Cs2BaF4 [I4/mmm, No. 139], keeping the Cs2SrF4 lattice; DFT-HSE06; calculated E_gap 7.26 eV
Cu2HfTe3 [P2_1/m, No. 11]; HSE12s; calculated minimum direct band gap 0.522 eV
Li5NBr2 [Immm, No. 71], +3% biaxial strain parallel to (001); DFT-r2SCAN; energy difference ΔE with respect to the unstrained lattice 6.645 meV/atom; average in-plane stress (σ_xx + σ_yy)/2 (tensile > 0) 2.180 GPa
CuV2O6 [P-1, No. 2], -2.4% biaxial strain parallel to (001); mBJ; maximum local spin moment 0.796 μ_B; vs experiment: unstrained CuV2O6 (triclinic, P-1): ordered moment = 0.7 μB (for Cu, 0 K, powder neutron diffraction with NMR extrapolation)